Simulation summary

iron pyroborate (space group P1̄, triclinic) by GGA-PBE => μ_spin(Fe) 3.37 Bohr magnetons
delafossite CuFeO2 (space group R-3m) by r²SCAN => μ_spin(Fe) 3.86 Bohr magnetons [experiment: ordered moment = 4.4 μB (delafosite, for Fe)]
lawrencite (ferrous chloride) (space group R3̄m, rhombohedral) by BEEF-vdW => μ_spin(Fe) 3.53 Bohr magnetons [experiment: ordered moment = 4.2 μB (for Fe, 4.2 K)]
almandine garnet Al₂Fe₃Si₃O₁₂ by vdW-DF2 => μ_spin(Fe) 3.45 Bohr magnetons
mullite-type Fe₄Bi₂O₉ by r²SCAN+rVV10 => μ_spin(Fe) 3.81 Bohr magnetons, μ_spin(O) 0.20 Bohr magnetons [experiment: ordered moment = 3.73 μB (single crystal, for Fe, 15 K, single-crystal neutron diffraction)]
theta-Al₁₃Fe₄ by BLYP => μ_spin(Fe) 0.00 Bohr magnetons
orthorhombic LaFeO3 (space group Pnma) by BLYP => μ_spin(Fe) 3.57 Bohr magnetons [experiment: ordered moment = 4.6 μB (orthorhombic perovskite, for Fe)]
rock-salt iron(II) oxide by revPBE => μ_spin(Fe) 3.37 Bohr magnetons [experiment: ordered moment = 4.03 μB (for Fe, for the composition Fe₀.₉₉O, at 8 K, by neutron diffraction, on a powder)]
SrFe2As2 (space group I4/mmm) by PBE+U => μ_spin(Fe) 3.13 Bohr magnetons [experiment: ordered moment = 1.01 μB (for Fe, in the slightly orthorhombic phase below 205 K, at 1.5 K, by neutron diffraction, on a powder)]
GaMnFe₂ (space group Fm3̄m, cubic) by vdW-DF2 => μ_spin(Fe) 0.16 Bohr magnetons, μ_spin(Mn) 2.29 Bohr magnetons
Al₂Fe₃Si₄ (space group Cmcm, orthorhombic) by r²SCAN+D3 => μ_spin(Fe) 0.00 Bohr magnetons
L12 Pt₃Fe by r²SCAN-L => μ_spin(Fe) 3.44 Bohr magnetons, μ_spin(Pt) 0.16 Bohr magnetons [experiment: ordered moment = 3.3 μB (for Fe, neutron diffraction)]
perovskite erbium orthoferrite by HSE06+D3 (remark: 4f moments left out) => μ_spin(Fe) 3.96 Bohr magnetons [experiment: ordered moment = 4.6 μB (for Fe, 43 K)]
orthorhombic perovskite samarium orthoferrite by HSEsol (remark: 4f moments left out) => μ_spin(Fe) 3.94 Bohr magnetons [experiment: ordered moment = 3.692 μB (single crystal, for Fe, single-crystal neutron diffraction at 300 K)]
Bi3FeMo2O12 (space group C2/c) by r²SCAN+D4 => μ_spin(Fe) 3.74 Bohr magnetons
NaFeO2 (space group Pna21) by r²SCANh => μ_spin(Fe) 3.67 Bohr magnetons [experiment: ordered moment = 4.2 μB (β, for Fe, 290 K)]